Within r2SCAN, a (110) slab of B3 aluminum antimonide (6.6 Å thick film) is found to have an IP of 5.12 eV. Experiment gives it an ionisation energy of 5.22 eV ((110) face).
A sheet of BiSbSe2Te [R-3m] (2 layers) was studied in TPSS, where its IP equals 5.44 eV.
Within LDA, a (11-20) slab of CdHgSSe [R3m] (4.2 Å thick film) is found to have an IP of 5.73 eV.
Within HSE06@PBE, a 2D slab of PbSnO2 [P2_1/m] (thickness of 2 layers) is found to have an IP of 4.71 eV.